| Crystal | Space group | Case | Functional | Remark | Result | observed |
|---|---|---|---|---|---|---|
| Mg2Cd2HgTe5 | Cm | - | vdW-DF3-opt1 | doubtful: it includes the strain energy of another functional's geometry | heat of formation -0.5 eV atom⁻¹ | - |
| BaPrAlO4 | Fmm2 | - | DFT (PBEsol) | - | lattice parameter a 5.370 Å; lattice parameter b 5.370 Å; lattice parameter c 12.63 Å; mass density 6.731 g/cc; mean NN distance 2.106 Å | - |
| CsHg | Pm-3m | - | DFT (r2SCAN) | doubtful | structural energy difference relative to the P-1 form 55.63 meV atom⁻¹ | - |
| Cr4FeAl5 | P4/mmm | - | DFT (r2SCAN) | - | cell volume per atom 14 Å³ per atom | - |
| Y3Te2Se2 | C2/m | - | PET-OMat-S (machine-learned potential) | without LO-TO splitting | highest optical phonon frequency at Γ 187 cm^-1 | - |
| Hf10PdPt | C2/m | - | hybrid DFT (HSE06) | - | computed energy band gap 0.0 eV | - |
| fluorite calcium fluoride | - | - | GLLB-SC | - | conduction-band effective mass 0.62 m₀ | - |
| TiRuSi | Pnma | -2% uniaxial strain along [010] | AM05 | - | computed energy band gap 0.0 eV | - |
| MnFe5Co6 | Cmmm | - | SevenNet-0 (machine-learned potential) | doubtful: it relaxed to a cell whose proportions differ from the given one's by over 8% | compression modulus 112 GPa | - |
| BeCdHgTe3 | P3m1 | - | MACE-MPA-0 (machine-learned potential) | - | lowest zone-center optical phonon frequency (negative if imaginary) 22.70 cm^-1 | - |
| CdHg3Zn4Se8 | P3m1 | in the CdHg3Zn4S8 lattice | DFT (r2SCAN) | - | computed smallest direct gap 0.420 eV | - |
| HgCu8 | I4/mmm | - | DFT (r2SCAN) | - | compression modulus 148 GPa | - |
| In5AsAlP7 | R3m | (0001)-plane biaxial strain: -2% | DFT (PBEsol) | - | cell volume per atom 24 Å³ per atom | - |
| BaFe4O7 | P63/m | - | DFT (PBEsol) | not the ground state; doubtful | cell volume per atom 12 Å³ per atom | volume = 13.27 Å³/atom (diffraction) |
| PtMoO4 | P21212 | - | DFT (PBEsol) | - | electronic density of states near the Fermi level (within about 0.4 eV) 0.545 states/eV per atom; energy difference ΔE with respect to the P2/c ordered configuration 53.19 meV atom⁻¹ | - |
| ZrTaNb | P3m1 | - | DFT (LDA) | - | electronic density of states near the Fermi level (within about 0.2 eV) 1.403 states/eV per atom; average electron speed at the Fermi level 2.880 10⁵ m/s | - |